Calculated properties

| compound | symmetry | case | expt. | method | remark | result |
|---|---|---|---|---|---|---|
| MgVGe | P4/nmm | - | - | DFT-PBEsol | - | formation energy per atom -0.28 eV atom⁻¹ |
| MgAgS₂O₆ | C2/m | - | - | DFT (LDA) | - | average DOS within approximately ±0.4 eV of the Fermi level 0.252 states/eV per atom |
| Pb3STeSe | C2/m | - | - | TASK | doubtful | harmonic mean of the directional hole effective masses 0.178 mₑ |
| Hf₂CrIn | P4/mmm | - | - | HSE03+SOC | - | computed bandgap 0.00 eV |
| SrSn5Te6 | C2/m | - | - | DFT-HSE06 | - | computed bandgap 0.71 eV |
| L12 Pt₃Al | - | -2.25% axial strain in the [111] direction | - | DFT-PBEsol | without LO-TO splitting | highest Γ-point phonon frequency 241 cm-1 |
| Pt₂CuAl | I4/mmm | - | - | PET-OMAD-S (machine-learned potential) | - | bulk modulus K 202 GPa |
| L10 NiFe | P4/mmm | -3% axial strain in the [100] direction | unstrained NiFe (P4/mmm): volume = 11.49 Å³/atom (diffraction) | DFT-HSE06 | - | average volume per atom 11.7 Å³ per atom |